Calculated properties

orthorhombic aluminum titanate (space group Pnnm) / DFT (PBEsol) / atomic volume: 11.7 Å³/atom
Rb3SbF6 (space group R3) / HSE06 hybrid DFT / atomic volume: 21.5 Å³/atom
trigonal Pb2 Sr1 Te3 (space group P3̄m1) / DFT-LDA / atomic volume: 33.7 Å³/atom
cubic copper (space group Fm3̄m), +3% uniaxial strain along [001] / PET-OMat-S (machine-learned potential) / atomic volume: 11.9 Å³/atom [observed: unstrained Cu (Fm-3m): volume 11.49 Å³/atom (180 K, diffraction)]
rhombohedral Ge2 O6 Sr1 Zn1 (space group R3̄) / SOGGA / atomic volume: 13.2 Å³/atom
tetragonal Ag5 Pt3 (space group P4/mmm) / DFT (PBEsol) / atomic volume: 15.9 Å³/atom
tetragonal Mn2 Si1 V1 (space group P4/mmm), -1.5% biaxial strain in the (001) plane / WC / atomic volume: 11.0 Å³/atom
rhombohedral Al4 As4 S1 Zn1 (space group R3m) / HSE06 hybrid DFT / atomic volume: 22.4 Å³/atom